Simulation summary

When hexagonal indium(III) phosphide (InP) (P-6m2, No. 187) is calculated with PBE+D3(BJ), the volume is 21.3 Å³/atom. In the lab, InP (F-43m) shows a volume of 25.03 Å³/atom (diffraction).
When trigonal Mo2SSe3 (P3m1, No. 156) is calculated with PBE+D3(BJ), the volume is 19.1 Å³/atom.
When orthorhombic WTi (Cmmm, No. 65) is calculated with DFT (LDA), the volume is 15.3 Å³/atom.
We ran PET-OMAD-S (machine-learned potential) on Sr2H2ClBr (P4mm) and found that its volume is 19.9 Å³/atom.